First-principles data

Calculations on a neutral Te vacancy (site 1 of 4) in HgZn2SeTe2 (space group P1) (24-atom cell) with hybrid DFT (HSE06) yield a calculated largest E_g near the Fermi energy of 1.097 eV and a calculated energy gap between occupied and unoccupied states of 1.097 eV.
With DFT-PBEsol, we obtain for 15R-zinc sulfide a calculated largest E_g near the Fermi energy of 2.140 eV and a calculated energy gap between occupied and unoccupied states of 2.140 eV. In experiments on ZnS (phase not stated), the band gap is 3.7 eV (0 K).
With DFT (LDA), we obtain for the neutral point defect Cu(Sc) (6-fold site) in CsSc₃Cu₂Te₆ (space group C2/m) (36-atom cell) a calculated largest E_g near the Fermi energy of 0.254 eV and a calculated energy gap between occupied and unoccupied states of 0.000 eV.
Calculations on Pb3SnS2Se2 (space group Pmm2) with HSEsol yield a calculated largest E_g near the Fermi energy of 0.332 eV and a calculated energy gap between occupied and unoccupied states of 0.332 eV.
With SCAN+rVV10, we obtain for MgZrRhAl (space group F4̄3m) a calculated largest E_g near the Fermi energy of 0.635 eV and a calculated energy gap between occupied and unoccupied states of 0.635 eV.
Calculations on 2H-WTe2 (space group P63/mmc) with vdW-DF-cx yield a calculated largest E_g near the Fermi energy of 0.868 eV and a calculated energy gap between occupied and unoccupied states of 0.868 eV. In the lab, WTe2 (Pmn21) shows a band gap of 0.07 eV (nanostructure, 1 layer, micro-focus laser ARPES at 30-40 K).
Calculations on a neutral Cu vacancy in CsK2Cu3Sb2 (space group R-3m) (32-atom cell) with mBEEF yield a calculated largest E_g near the Fermi energy of 0.809 eV and a calculated energy gap between occupied and unoccupied states of 0.000 eV.
Calculations on Sn₃Ge₅Se₅Te₃ (space group Cm) with DD-RSH-CAM yield a calculated largest E_g near the Fermi energy of 0.853 eV and a calculated energy gap between occupied and unoccupied states of 0.853 eV.
With hybrid DFT (HSE06), we obtain for the neutral point defect V(Ca) in a sheet of CaPS₃ (40-atom cell) a calculated largest E_g near the Fermi energy of 3.455 eV, a net μ_spin per cell of 2 μB and a highest spin moment of any atom of 0.203 μB.
Calculations on the point defect As(S) (site 2 of 8) in ZrTi₂SnS₈ (space group P3m1) (1 in 24) with HSE06+D3(BJ) (remark: doubtful) yield a calculated largest E_g near the Fermi energy of 0.443 eV.
Calculations on Ge substituting for O (next to 6 Ba) in Ba3SiO5 (space group I4/mcm) (1 in 20) with DFT (r2SCAN) yield a calculated largest E_g near the Fermi energy of 1.431 eV and a calculated energy gap between occupied and unoccupied states of 0.256 eV.
Calculations on a neutral Ag-on-K antisite in CsKAgSb (space group Ama2) (32-atom cell) with MS0 yield a calculated largest E_g near the Fermi energy of 1.345 eV and a calculated energy gap between occupied and unoccupied states of 1.345 eV.